Calculated properties

r2SCAN run on tetragonal TaNbCo₆ in P4/mmm finished: N(E) within ~0.2 eV of E_F = 0.816 states/eV per atom
PBE run on tetragonal TaSbO₅ in I4mm finished: lowest zone-center optical phonon frequency (negative if imaginary) = -147.9 cm⁻¹
PBE run on Cr2OSe in R-3m, on the lattice of Mn2OSe finished: N(E) within ~0.2 eV of E_F = 0.685 states/eV per atom, average v_F = 2.993 10⁵ m/s, spin polarisation of the electronic states near the Fermi level = 51.73 %, maximum site-projected spin moment = 3.307 μ_B
PBEsol run on β-Si3N4 in P63/m, -0.75% uniaxial strain along [0001] finished: lattice parameter a = 7.638 Å, lattice parameter c = 2.889 Å, mass density = 3.192 g/cm³, mean nearest-neighbour distance = 1.734 Å, shortest center-to-vertex distance in the Si coordination polyhedron = 1.734 Å, distance from silicon to the furthest atom in its first coordination sphere = 1.741 Å [experimental value: unstrained Si3N4 (P63/m): a = 7.601, c = 2.906 Å (200 K, diffraction); unstrained Si3N4 (β, P63/m): density 3170 kg/m³]